Computed values

## ordered Sr0.5Ca0.5O in P4/mmm
HSE06 hybrid DFT results
computed E_g: 4.93 eV

## Pb2SnS3 in Immm, +1% biaxial strain in the (010) plane
SG4 results
computed E_g: 0.00 eV

## Ca2MgNP in P4/mmm
r²SCAN0+SOC results
computed E_g: 1.24 eV

## Ag2Zn2In2Te3Se3 in P1
HISS results
computed E_g: 1.13 eV

## Ba4PC in P2/m
HSE06 hybrid DFT results
computed E_g: 0.00 eV

## KHg2InSe4 in I222
GW (G0W0 from HSE06) results
computed E_g: 2.79 eV

## Mg4SSe2Te in P-4m2, +1.6% uniaxial strain along [110]
DFT (PBEsol) results
computed E_g: 1.93 eV

## P4Te3 in R-3m, at 1.5 GPa
HISS results
computed E_g: 0.00 eV

## CeFeGe3 in I4mm, -2% uniaxial strain along [001]
HSE06 hybrid DFT results
computed E_g: 0.00 eV
lab value: unstrained CeFeGe3 (I4mm): band gap = 0 eV (a metal, no gap)

## AlScO3 in P21/m
RS-DDH results
computed E_g: 7.21 eV

## K2H2Se in C2/c
DFT (PBEsol) results
computed E_g: 3.54 eV

## Fe2CoGa in F-43m
HSE06 hybrid DFT results
computed E_g: 0.00 eV